{"formula": "rock-salt RbH", "sg": "Fm-3m", "case": "K substituting for Rb, 1 in every 27 substituted", "xc": "r2SCAN meta-GGA", "a-axis length [Å]": 5.991, "⟨d⟩ from the doped site to its 6 NNs [Å]": 2.924, "change in cell volume per atom [%]": -0.570}
{"formula": "CSi2", "sg": "P3m1", "xc": "GGA-PBE", "a-axis length [Å]": 3.221, "lattice parameter c [Å]": 8.617}
{"formula": "TaNbC", "sg": "Cm", "case": "P substituting for C (site 2 of 2), 16.7% P", "xc": "r2SCAN meta-GGA", "a-axis length [Å]": 5.497, "b [Å]": 9.523, "lattice parameter c [Å]": 5.015, "⟨d⟩ from the doped site to its 6 NNs [Å]": 2.374, "change in cell volume per atom [%]": 4.680}
{"formula": "Ga3AlN4", "sg": "Pm", "case": "Pb substituting for Al, 1 in every 4 substituted", "xc": "GGA-PBEsol", "a-axis length [Å]": 5.218, "b [Å]": 3.207, "lattice parameter c [Å]": 5.544, "⟨d⟩ from the doped site to its 4 NNs [Å]": 2.259, "change in cell volume per atom [%]": 4.123}
{"formula": "ScIn2GaO6", "sg": "R3", "xc": "GGA-PBE", "a-axis length [Å]": 5.406, "lattice parameter c [Å]": 14.38}
{"formula": "Ru4Ir", "sg": "P-3m1", "case": "Mn substituting for Ru (site 3 of 4), x_Mn = 4.17%", "xc": "GGA-PBE", "a-axis length [Å]": 2.723, "lattice parameter c [Å]": 21.55, "⟨d⟩ from the doped site to its 12 NNs [Å]": 2.664, "change in cell volume per atom [%]": -0.582}
{"formula": "Nb5Te4", "sg": "I4/m", "xc": "GGA-PBEsol", "a-axis length [Å]": 10.27, "lattice parameter c [Å]": 3.628, "measured": "a = 10.231, c = 3.719 Å (Ti5Te4 type)"}
{"formula": "C2Si", "sg": "P3m1", "xc": "GGA-PBE", "a-axis length [Å]": 2.944, "lattice parameter c [Å]": 7.221, "density [g/cc]": 3.193, "average nearest-neighbour interatomic distance [Å]": 1.727, "smallest interatomic separation [Å]": 1.540}
{"formula": "CaGaGeH", "sg": "P3m1", "xc": "r2SCAN meta-GGA", "a-axis length [Å]": 4.114, "lattice parameter c [Å]": 4.774, "measured": "a = 4.151, c = 4.8 Å (diffraction)"}
{"formula": "SnSi3Ge4", "sg": "Amm2", "xc": "GGA-PBE", "a-axis length [Å]": 4.064, "b [Å]": 8.161, "lattice parameter c [Å]": 11.53}
{"formula": "delta-MoN", "sg": "P63mc", "case": "C substituting for N (site 2 of 2), 1 in 16", "xc": "GGA-PBE", "a-axis length [Å]": 5.749, "lattice parameter c [Å]": 5.659, "⟨d⟩ from the doped site to its 6 NNs [Å]": 2.165, "change in cell volume per atom [%]": 0.180}
{"formula": "SnGeS2", "sg": "Cm", "xc": "GGA-PBEsol", "a-axis length [Å]": 6.838, "b [Å]": 3.901, "lattice parameter c [Å]": 6.803, "density [g/cc]": 4.949, "average nearest-neighbour interatomic distance [Å]": 2.635, "conventional unit-cell parameter β [degrees]": 109.1}